With HSE06, we obtain for CuGaCr4S8 (F-43m) a magnetization M of 0.86 μB per atom.
With PBE, we obtain for T2-MgAl2C2 a unit-cell edge length a of 3.390 Å, a lattice parameter c of 5.820 Å, a mass per unit volume of 2.933 g/cm^3 and a mean nearest-neighbour (NN) spacing of 2.111 Å. In the lab, it shows a = 3.377 Å.
Calculations on Al8As7Bi (No. 25) with PET-OMat-S (machine-learned potential) yield a volume of 24.6 Å3/atom.
With PET-OMat-S (machine-learned potential), we obtain for Ga5C3N (No. 186) a lowest q = 0 optical phonon frequency ν_opt (minus sign if imaginary) of 47.93 1/cm.
Calculations on RuGe2 (No. 225) with PET-OMat-S (machine-learned potential) yield a bulk modulus B of 123 GPa.
With PET-OMat-S+D3(BJ) (machine-learned potential), we obtain for In2GaAl3P2N4 (P1) (+1.2% biaxial strain in the (001) plane) a volume of 15.0 Å3/atom.
With AM05, we obtain for CoAgCu2 (No. 25) (uniaxial strain ε = -0.8% along [001]) a magnetization M of 0.37 μB per atom.
With r²SCAN, we obtain for Ta3Nb (Cmmm) a near-Fermi-level density of states (DOS, window half-width ≈ 0.2 eV) of 1.353 states/eV per atom and an average band velocity magnitude at EF of 4.652 10⁵ m/s.
Calculations on Pb2ZrTiO6 (No. 87) ((110) in-plane biaxial strain of +2%, no out-of-plane cell relaxation) with PBEsol (remark: doubtful) yield a conduction-band effective mass of 0.85 m_0.
With PBE, we obtain for Na2PdO6 (No. 148) a unit-cell edge length a of 6.165 Å, a lattice parameter c of 9.814 Å, a mass per unit volume of 3.831 g/cm^3 and a mean nearest-neighbour (NN) spacing of 1.707 Å.
Calculations on LaAlGe (No. 109) with PBEsol (remark: doubtful) yield a near-Fermi-level density of states (DOS, window half-width ≈ 0.2 eV) of 0.227 states/eV per atom.
With r²SCAN, we obtain for Al3GaS6 (No. 146) a calculated band-gap energy of 2.32 eV.
With MACE-MPA-0 (machine-learned potential), we obtain for Cu2AgSn (No. 225) a volume of 16.1 Å3/atom.
With MACE-MPA-0 (machine-learned potential), we obtain for Ti7NiSi8 (No. 6) a volume of 14.4 Å3/atom.
Calculations on VS2 (No. 164) with LDA yield a lowest q = 0 optical phonon frequency ν_opt (minus sign if imaginary) of 267.7 1/cm.
With PET-OMat-S (machine-learned potential), we obtain for LaCdGe (No. 187) a lowest q = 0 optical phonon frequency ν_opt (minus sign if imaginary) of -43.90 1/cm.
With HSE06@PBE, we obtain for K2SnF6 (No. 147) a calculated band-gap energy of 7.68 eV.
Calculations on NbWO5 (Amm2) with LDA yield a near-Fermi-level density of states (DOS, window half-width ≈ 0.2 eV) of 0.449 states/eV per atom.
Calculations on Ba3ZrTi2O9 (No. 38) ((001) in-plane biaxial strain of +2%, no out-of-plane cell relaxation) with rigid-ion Morse (force field) (remark: doubtful) yield a strain energy of 12.82 meV per atom and an average in-plane stress (σxx + σyy)/2 (tensile > 0) of 7.253 GPa.
Calculations on Li3Hg (Fm-3m) (-0.8% biaxial strain in the (110) plane) with MACE-MPA-0 (machine-learned potential) yield a volume of 17.4 Å3/atom. In experiments on unstrained Li3Hg (Fm-3m), the volume is 17.65 Å³/atom (diffraction).
Calculations on Sr2Ag5Zn5 (P6mm) (+1.5% biaxial strain in the (0001) plane, other dimensions held) with PBE yield a calculated band-gap energy of 0.00 eV.
With PET-OMat-S (machine-learned potential), we obtain for Sr2TiNbO6 (P4/mmm) (-1.6% biaxial strain in the (110) plane) a strain energy of 7.618 meV per atom and an average in-plane stress (σxx + σyy)/2 (tensile > 0) of -6.120 GPa.
Calculations on In2AlAs2Sb (No. 44) with LDA yield a lowest q = 0 optical phonon frequency ν_opt (minus sign if imaginary) of 45.76 1/cm.
With PBEsol, we obtain for KCaCO3F (No. 187) ((0001) in-plane biaxial strain of -3.6%, no out-of-plane cell relaxation) a strain energy of 20.12 meV per atom and an average in-plane stress (σxx + σyy)/2 (tensile > 0) of -6.501 GPa.